Computed values

formula, space group, case, method, remark, total magnetic moment per atom [μ_B/atom], experiment
Sn2MnSe3S3, Cm, -, rVV10, -, 0.3, -
FeCoPtNi, P2/m, "+2% biaxial strain in the (100) plane, other dimensions held", vdW-DF-C09, -, 1.4, "unstrained Fe0.25Co0.25Ni0.25Pt0.25 (alloy, Fm-3m): saturation moment per atom 1.464 μB (magnetization isotherm at 50 K)"
Mn3Co2PtNi2, Fmm2, -, DFT-PBEsol, doubtful, 0.0, -
FeCo3Au3, R3m, -, MS-B86bl, -, 1.2, -
CoPd4Al5, P4/mmm, -, WC, -, 0.1, -
C12H20CoN2O12, C2/m, at 1.5 GPa, optB88-vdW, -, 0.1, -
VPt2Se5Te, P3m1, -, DFT (LDA), -, 0.1, -
wurtzite MnTe, -, -1% biaxial strain in the (10-10) plane, DFT (LDA), not the ground state, 2.4, -
Ba3Ta2CrO9, P-3m1, +2% uniaxial strain along [0001], DFT-r2SCAN, -, 0.1, -
NbMoTi2O8, C222, -, DFT-PBEsol, -, 0.2, -
Mo2FeGaN, P4/mmm, -, DFT-r2SCAN, -, 0.3, -
NiCo4Ge2, R-3m, -1.5% biaxial strain in the (0001) plane, DFT-PBEsol, -, 0.3, -